First-principles data

Formula & Symmetry & Case & Functional & Remark & Result & measured \\
\hline
AlGa3N4 & - & sheet & r²SCAN & - & VBM depth below vacuum 5.53 eV & - \\
Bi2Sb2SeS3Te2 & Pm & sheet, 2 layers & PBE+D3(BJ) & - & mean nearest-neighbor separation 2.791 Å; height difference Δz between the highest and lowest atoms 16.67 Å; average layer spacing d_avg 9.528 Å & - \\
InAlN2 (11-20) surface & R3m & 6.6 Å thick layer & HSE06@PBE & - & calculated bandgap 1.99 eV & Al0.5In0.5N (alloy, wurtzite, P63mc): optical gap 2.56 eV (film, sputtered on sapphire, degenerate n-type 10^20-10^21 cm-3, Burstein-Moss shifted) \\
MoSeTe & P3m1 & ultrathin sheet, 1-layer & LDA & doubtful & CBM depth below vacuum 4.43 eV & - \\
In4GaAs4Sb (11-20) surface & R3m & 4.3 Å thick layer & LAK & - & CBM depth below vacuum 3.49 eV & - \\
YNbO4 (010) surface & P2/c & 10.8 Å thick layer & HSE06 & - & calculated min. direct gap 4.882 eV & bulk YNbO4 (C2/c): band gap 4.1 eV \\
TiGeSi & F222 & - & MACE-MPA-0 (machine-learned potential) & - & mean atomic volume 15.1 Å^3/atom & - \\
Tl2ZnI2Cl2 & P21 & - & AM05 & - & average electron effective mass 0.63 m_e & - \\
hexagonal GeO2 (0001) surface & - & 7.6 Å thick layer & r²SCAN & - & VBM depth below vacuum 8.60 eV & - \\
SrPbNiWO6 & F-43m & - & PBEsol & doubtful & hole conductivity effective mass (directional harmonic mean) 0.711 m_e & - \\
PbSiGe2 (11-20) surface & P3m1 & 6.3 Å thick layer & PBE & - & surface energy per unit area 0.63 J/m2 & - \\
InAl4P5 & R3m & - & PBE+D3(BJ) & doubtful: it includes the strain energy of another functional's geometry & formation energy from the elements -0.51 eV/atom & - \\
orthorhombic NaH2N & - & - & r²SCAN & - & mean atomic volume 11.2 Å^3/atom & volume 11.79 Å³/atom (diffraction) \\
CdZrCSe & P3m1 & (11-20) surface, 4.0 Å film & PBE & - & mean nearest-neighbor separation 2.151 Å; film thickness (nucleus to nucleus) 2.214 Å; shortest interatomic distance 1.919 Å & - \\
cubic CsCaCl3 & - & substitutional sodium on the calcium site, 1 out of 7 & vdW-DF-cx & doubtful: it includes the strain energy of another functional's geometry & energy of substitution 4.86 eV & - \\
cubic AlN (110) surface & F-43m & 15.5 Å thick layer & PBEsol & - & VBM depth below vacuum 5.72 eV & AlN (P63mc): ionisation energy 9.5 eV (air-exposed epitaxial film, unchanged after sputter and anneal, synchrotron ARUPS) \\
tetragonal TlInSe2 & - & substitutional tin on the indium site, 1 out of 8 & PBEsol & - & calculated energy separation between the highest filled and lowest empty states 0.000 eV & - \\
PtIn2 (111) surface & Fm-3m & 14.7 Å thick layer & PBE & doubtful: it includes the strain energy of another functional's geometry & surface energy per unit area 0.69 J/m2 & - \\
ScAlO3 & R-3 & - & LDA & - & elastic stiffness constant C33 341.9 GPa; elastic stiffness constant C44 114.2 GPa; Poisson's ratio (Voigt–Reuss–Hill average) 0.296; longitudinal acoustic velocity (polycrystalline average) 9.451 km/s; polycrystalline shear wave velocity 5.083 km/s; Debye temperature (elastic) 790.0 K & ScAlO3 (perovskite, Pnma): longitudinal speed of sound 10.08 km/s (isotropic aggregate), transverse speed of sound 5.72 km/s (isotropic aggregate value) \\
trirutile-type MgTa2O6 & - & substitutional molybdenum on the tantalum site, 1 out of 8 & LDA & - & M_tot per cell 1 μB; maximum spin magnetic moment on a single atom 0.487 μB & - \\
La2ScAlO6 & R-3 & (11-20) surface, 8.3 Å film & PBEsol & - & calculated min. direct gap 3.716 eV & - \\
S-MgCuAl2 & - & - & r²SCAN & - & lattice parameter a 3.994 Å; b lattice parameter 9.218 Å; unit-cell edge length c 7.028 Å; volumetric mass density 3.640 g/cc; mean nearest-neighbor separation 2.519 Å; shortest interatomic distance 2.484 Å & a = 4.012, b = 9.265, c = 7.124 Å (diffraction, on the paper's own axes) \\
NaScN2I2 & P4/mbm & - & PBE & - & density of electronic states g(E) within roughly 0.4 eV on either side of the Fermi level 0.370 states/eV per atom & - \\
KO3Cl phase II (11-20) surface & R3m & 8.6 Å thick layer & PBEsol & - & calculated bandgap 5.30 eV & bulk KO3Cl (P21/m): band gap 8.0 eV (reflection and photoemission yield spectra) \\
cotunnite-type BaH2 & - & substitutional lanthanum on the barium site, 1 out of 8 & r²SCAN & doubtful & M_tot per cell 0.384 μB; maximum spin magnetic moment on a single atom 0.052 μB & - \\
MnFe2Co (11-20) surface & P3m1 & 7.3 Å thick layer & PBEsol & doubtful & vacuum work function 4.55 eV & - \\
BAs & P63/mmc & ultrathin sheet, 1-layer & r2SCAN+rVV10 & - & VBM depth below vacuum 5.09 eV & - \\
SnGeS4 & I41/a & ultrathin sheet, 2 layers thick & LDA & - & VBM depth below vacuum 5.91 eV & - \\
Na2PtC2 & P-3m1 & - & r²SCAN & - & mean atomic volume 18.0 Å^3/atom & - \\
AlGaO3 (11-20) surface & R3c & 7.3 Å thick layer & WC & doubtful: it includes the strain energy of another functional's geometry & surface energy per unit area 1.88 J/m2 & - \\
HfZrTi2Ge4Si4 & C2 & - & PBE & - & mean atomic volume 16.3 Å^3/atom & - \\
zircon-type ZrSiO4 (100) surface & - & 9.9 Å thick layer & PBEsol & - & CBM depth below vacuum 3.25 eV & - \\